Crystal  Symmetry  System  measured  Functional  Result
LiFe3Co2O8  R3m  -  -  PBE+U  lattice constant a 5.937 angstrom; lattice constant c 14.35 angstrom
Pb4Cd4S7Se  Cm  +1.2% uniaxial strain along [001]  -  DFT-PBEsol  lattice constant a 16.72 angstrom; cell parameter along the b axis 8.740 angstrom; lattice constant c 6.236 angstrom; mass per unit volume 5.766 g/cm³; avg. NN distance r_NN 2.615 angstrom; shortest center-to-vertex distance in the Pb coordination polyhedron 2.786 angstrom
Ge2N2O  Cmc21  (100)-plane biaxial strain: +1%  Ge2N2O (Cmc21): a = 9.312, b = 5.755, c = 5.105 Å (time-of-flight neutron diffraction, on the paper's own axes)  DFT-PBE  lattice constant a 9.391 angstrom; cell parameter along the b axis 5.897 angstrom; lattice constant c 5.230 angstrom; mass per unit volume 4.340 g/cm³; avg. NN distance r_NN 1.807 angstrom; shortest center-to-vertex distance in the Ge coordination polyhedron 1.781 angstrom
Sn2Pt2S7Se  Cm  -3% axial strain in the [010] direction  -  DFT-PBE  lattice constant a 12.77 angstrom; cell parameter along the b axis 7.069 angstrom; lattice constant c 7.454 angstrom; mass per unit volume 5.600 g/cm³; avg. NN distance r_NN 2.441 angstrom; shortest center-to-vertex distance in the Sn coordination polyhedron 2.579 angstrom
WSSe  P-6m2  -  -  PBE+D3(BJ)  lattice constant a 3.214 angstrom; lattice constant c 12.47 angstrom; mass per unit volume 8.783 g/cm³; avg. NN distance r_NN 2.472 angstrom
Pb2HfTiO6  Pmm2  (001)-plane biaxial strain: +2.4%  -  DFT-PBEsol  lattice constant a 4.115 angstrom; cell parameter along the b axis 8.127 angstrom; lattice constant c 4.100 angstrom; mass per unit volume 8.923 g/cm³; avg. NN distance r_NN 2.053 angstrom; shortest center-to-vertex distance in the Hf coordination polyhedron 1.984 angstrom
Li3N (lithium nitride)  P6/mmm  -  a = 3.677, c = 3.881 Å (diffraction), density = 1.27 g/cm³ (hexagonal, 298 K)  DFT-PBEsol  lattice constant a 3.609 angstrom; lattice constant c 3.849 angstrom; mass per unit volume 1.332 g/cm³; avg. NN distance r_NN 2.004 angstrom
BaSrHf2O6  P4/mmm  P4/mmm atomic arrangement with 33% mixed pairs  -  DFT-r2SCAN  lattice constant a 4.134 angstrom; lattice constant c 8.268 angstrom; mass per unit volume 7.965 g/cm³; avg. NN distance r_NN 2.229 angstrom
Co3Mn2S2  R-3m  -3% biaxial strain in the (0001) plane  -  DFT-PBEsol  lattice constant a 4.873 angstrom; lattice constant c 12.22 angstrom; mass per unit volume 6.952 g/cm³; avg. NN distance r_NN 2.216 angstrom; shortest center-to-vertex distance in the Mn coordination polyhedron 2.437 angstrom; d_max from Mn to its first coordination shell 2.487 angstrom
Mn3SnP4O16  Pm  -  -  PBE+U  lattice constant a 4.992 angstrom; cell parameter along the b axis 6.074 angstrom; lattice constant c 10.03 angstrom; conventional unit cell angle β 90.70 deg
Hf3CoNiSi3  Amm2  (001)-plane biaxial strain: -0.8%  -  DFT-PBE  lattice constant a 12.74 angstrom; cell parameter along the b axis 3.799 angstrom; lattice constant c 10.00 angstrom; mass per unit volume 10.12 g/cm³; avg. NN distance r_NN 2.445 angstrom; shortest center-to-vertex distance in the Hf coordination polyhedron 2.656 angstrom
GaAl4As5  Imm2  +1% axial strain in the [001] direction  -  DFT (LDA)  lattice constant a 3.978 angstrom; cell parameter along the b axis 19.87 angstrom; lattice constant c 5.690 angstrom; mass per unit volume 4.077 g/cm³; avg. NN distance r_NN 2.443 angstrom; shortest center-to-vertex distance in the Al coordination polyhedron 2.446 angstrom
CdAl2SnO6  P-3m1  -1.5% biaxial strain in the (0001) plane  -  r2SCAN+D3(BJ)  lattice constant a 3.107 angstrom; lattice constant c 13.79 angstrom; mass per unit volume 5.489 g/cm³; avg. NN distance r_NN 1.896 angstrom; shortest center-to-vertex distance in the Al coordination polyhedron 1.692 angstrom; d_max from Al to its first coordination shell 1.865 angstrom
alpha′-CoFe  -  at a pressure of 7.5 GPa  CoFe (wairauite, Pm-3m) at ambient pressure: density = 8.23 g/cm³ (calculated from X-ray cell); CoFe (B2, Pm-3m) at ambient pressure: a = 2.85 Å (298 K)  DFT-PBE  lattice constant a 2.807 angstrom; mass per unit volume 8.616 g/cm³; avg. NN distance r_NN 2.431 angstrom; shortest Co–X distance (X any atom) 2.431 angstrom
MnRu11C4  Amm2  -  -  DFT-PBE  lattice constant a 15.19 angstrom; cell parameter along the b axis 2.757 angstrom; lattice constant c 8.932 angstrom
TiOF2 (titanium oxyfluoride)  P4/mmm  at a pressure of 3 GPa  TiOF2 (cubic, Pm-3m) at ambient pressure: density = 3.09 g/cm³ (X-ray diffraction)  DFT (LDA)  lattice constant a 3.828 angstrom; lattice constant c 3.629 angstrom; mass per unit volume 3.181 g/cm³; avg. NN distance r_NN 1.864 angstrom; shortest center-to-vertex distance in the O coordination polyhedron 1.814 angstrom; d_max from O to its first coordination shell 1.814 angstrom
Sc3GaO6  R3  -  -  DFT-PBE  lattice constant a 5.297 angstrom; lattice constant c 14.19 angstrom; mass per unit volume 4.343 g/cm³; avg. NN distance r_NN 2.029 angstrom
Ti4MoN5  R-3m  -2% biaxial strain in the (0001) plane  -  DFT-PBE  lattice constant a 2.936 angstrom; lattice constant c 38.02 angstrom; mass per unit volume 6.272 g/cm³; avg. NN distance r_NN 2.105 angstrom; shortest center-to-vertex distance in the Ti coordination polyhedron 2.084 angstrom; d_max from Ti to its first coordination shell 2.113 angstrom
ZnMnTe2  Pmmm  +0.75% biaxial strain in the (010) plane  -  DFT-PBEsol  lattice constant a 3.996 angstrom; cell parameter along the b axis 3.960 angstrom; lattice constant c 5.715 angstrom; mass per unit volume 6.895 g/cm³; avg. NN distance r_NN 2.813 angstrom; shortest center-to-vertex distance in the Zn coordination polyhedron 2.813 angstrom
RbAs  P212121  at 3 GPa  RbAs (P212121): a = 6.581, b = 6.916, c = 12.047 Å (diffraction, on the paper's own axes)  DFT-PBEsol  lattice constant a 6.346 angstrom; cell parameter along the b axis 6.574 angstrom; lattice constant c 11.44 angstrom; mass per unit volume 4.466 g/cm³; avg. NN distance r_NN 2.864 angstrom; average first-shell bond length around the Rb site 3.387 angstrom
RuAg  Cmmm  -  -  DFT-PBEsol  lattice constant a 2.754 angstrom; cell parameter along the b axis 4.563 angstrom; lattice constant c 4.811 angstrom; mass per unit volume 11.48 g/cm³; avg. NN distance r_NN 2.665 angstrom; shortest center-to-vertex distance in the Ru coordination polyhedron 2.665 angstrom
LaTi2SbO6  Cm  -  -  DFT-PBEsol  lattice constant a 5.703 angstrom; cell parameter along the b axis 5.468 angstrom; lattice constant c 7.903 angstrom; mass per unit volume 6.124 g/cm³; avg. NN distance r_NN 1.997 angstrom; conventional unit cell angle β 95.49 deg
PbSn5O6  P4mm  (001)-plane biaxial strain: -1.5%  -  rev-vdW-DF2  lattice constant a 3.813 angstrom; lattice constant c 14.94 angstrom; mass per unit volume 6.855 g/cm³; avg. NN distance r_NN 2.234 angstrom; shortest center-to-vertex distance in the Sn coordination polyhedron 2.219 angstrom; d_max from Sn to its first coordination shell 2.254 angstrom
WMoCuAl5  P4/mmm  (110)-plane biaxial strain: -1.5%  -  DFT-PBE  lattice constant a 3.759 angstrom; lattice constant c 8.167 angstrom; mass per unit volume 6.883 g/cm³; avg. NN distance r_NN 2.632 angstrom; shortest center-to-vertex distance in the W coordination polyhedron 2.632 angstrom; d_max from W to its first coordination shell 2.711 angstrom